Q: What does DFT-PBEsol give for Sc2AlN3 (I4/mmm) (+1.5% uniaxial strain along [001])?
A: The V/N is 10.5 Å³/atom.

Q: What does hybrid DFT (HSE06) give for L12 YPd3?
A: The computed energy gap is 0.00 eV.
Measurements on it find a band gap of 0 eV (a metal, no gap).

Q: What does DFT (r2SCAN) give for L11 PtCu (No. 166) (at 6 GPa)?
A: The cell length a is 2.694 Å, the cell length c is 12.66 Å, the volumetric mass density is 16.19 g/cc, the nearest-neighbor distance averaged over all atoms is 2.622 Å, the minimum first-shell distance around Pt is 2.622 Å and the first-shell Pt bond distance (max.) is 2.694 Å.
In experiments on PtCu (L1_1 (rhombohedral, ordered), R-3m) at ambient pressure, a = 2.7, c = 12.9 Å. In experiments on PtCu (hongshiite, R-3m) at ambient pressure, the density is 15.75 g/cm³.

Q: What does HSEsol give for RaCu2Cl6 (No. 71) (on the lattice of RaAg2Cl6) (remark: doubtful: it relaxed to a cell whose proportions differ from the given one's by over 8%)?
A: The average DOS within approximately ±0.2 eV of the Fermi level is 0.172 states/eV per atom.

Q: What does DFT-PBEsol give for MgZn2O3 (No. 119) (at 10 GPa)?
A: The V/N is 11.1 Å³/atom.

Task: estimate the PET-OMat-S (machine-learned potential) result for ordered Cd0.4Hg0.4Zn0.2S (No. 44).
Answer: ΔEf -0.46 eV per atom

Q: What does DFT (LDA) give for VNi (P4/mmm)?
A: The average DOS within approximately ±0.2 eV of the Fermi level is 0.876 states/eV per atom and the average Fermi velocity is 3.846 10⁵ m/s.

Task: estimate the AM05 result for costibite (CoSbS) (remark: doubtful: it includes the strain energy of another functional's geometry).
Answer: ΔEf -0.39 eV per atom

Q: What does DFT (LDA) give for InSiS3 (No. 162) (+0.5% biaxial strain in the (0001) plane)?
A: The V/N is 20.9 Å³/atom.

Q: What does hybrid DFT (HSE06) give for NbCd3 (No. 221)?
A: The V/N is 19.6 Å³/atom.
In the lab, it shows a volume of 18.72 Å³/atom (diffraction).

Task: estimate the DFT (r2SCAN) result for SrAlSi (No. 129).
Answer: ΔEf -0.32 eV per atom

Q: What does MACE-MPA-0 (machine-learned potential) give for Hf3MoRu2 (No. 123)?
A: The incompressibility is 189 GPa.

Task: estimate the DFT (r2SCAN) result for Rh2ZnIn (No. 123) (+2% biaxial strain in the (110) plane).
Answer: cell length a 3.112 Å, cell length c 6.278 Å, volumetric mass density 10.55 g/cc, nearest-neighbor distance averaged over all atoms 2.642 Å, minimum first-shell distance around In 2.731 Å and first-shell In bond distance (max.) 3.139 Å

Task: estimate the revTPSS result for CuAgHgSnS4 (I-4) (+2.25% biaxial strain in the (001) plane).
Answer: computed energy gap 0.00 eV

Task: estimate the rev-vdW-DF2 result for K2CdGeTe4 (I-4).
Answer: ΔEf -0.54 eV per atom

Task: estimate the r²SCAN-L result for CaRu2GeAs (No. 107) (-0.5% biaxial strain in the (100) plane).
Answer: computed energy gap 0.00 eV